Formula	Space group	Case	Theory	Remark	Highest Γ-point phonon frequency [cm⁻¹]	lab value
AlBNAs	R3m	-	LDA	without LO-TO splitting	881	-
NiSi3P4	I-42m	(001) in-plane biaxial strain of -1.5%	PBEsol	without LO-TO splitting	511	-
TaW3	Pm-3m	with the lattice vectors of TaCo3	EAM (force field)	without LO-TO splitting	322	-
CaSiO3	R-3c	-	PBEsol	without LO-TO splitting	1072	-
In2Ni	I4/mcm	-	MACE-MPA-0 (machine-learned potential)	without LO-TO splitting	190	-
antiperovskite Sr3NSb	-	pressure: 3 GPa	PBEsol	without LO-TO splitting	265	-
GaYN2	P-4m2	-	PBEsol	without LO-TO splitting	601	-
GaBNP	P3m1	-	PET-OMAD-S (machine-learned potential)	without LO-TO splitting	857	-
NiPd	I41/amd	-	PET-OMat-S (machine-learned potential)	without LO-TO splitting	238	-
Zr4Al2CN	P-3m1	-	r2SCAN	without LO-TO splitting	571	-
In2AlP3	P3m1	-	PBEsol	without LO-TO splitting	425	-
D022 TiAl3	I4/mmm	pressure: 3 GPa	PET-OMAD-S (machine-learned potential)	without LO-TO splitting	351	-
CsCl-type ScZn	-	-	PBEsol	without LO-TO splitting	203	-
α-Zr	P63/mmc	-	PET-OMAD-S (machine-learned potential)	without LO-TO splitting	161	-
NaRhO2	R-3m	with the lattice vectors of CuRhO2	PBE	without LO-TO splitting	748	-
wurtzite CdSe	P63mc	at 4 GPa	PBEsol	without LO-TO splitting	206	-
ordered Ta0.5Nb0.5N	P-6m2	-	r2SCAN	without LO-TO splitting	620	-
D022-TiGa3	I4/mmm	-	PBEsol	without LO-TO splitting	277	-
tetragonal Pt2Si	-	-	PBEsol	without LO-TO splitting	341	-
hcp Ag	P63/mmc	+1% biaxial strain in the (0001) plane, other dimensions held	r2SCAN	without LO-TO splitting	160	-
wurtzite CdS	P6_3mc	-	Stillinger-Weber (force field)	without LO-TO splitting	383	CdS (F-43m): highest zone-centre phonon = 246 cm⁻¹ (film, 4.1 nm, 100 K, in situ resonant Raman)
3C-SiC	F-43m	pressure: 5 GPa	GFN1-xTB (tight binding)	without LO-TO splitting	713	SiC (3C (zinc blende), F-43m) at ambient pressure: highest zone-centre phonon = 797.5 cm⁻¹ (292 K, FTIR reflectance)
SrCd4	I4/mmm	-	r2SCAN	without LO-TO splitting	145	-
ZnTe	F-43m	-	PBEsol	without LO-TO splitting	182	highest zone-centre phonon = 177 cm⁻¹ (zinc blende, single crystal, 300 K, off-resonance Raman)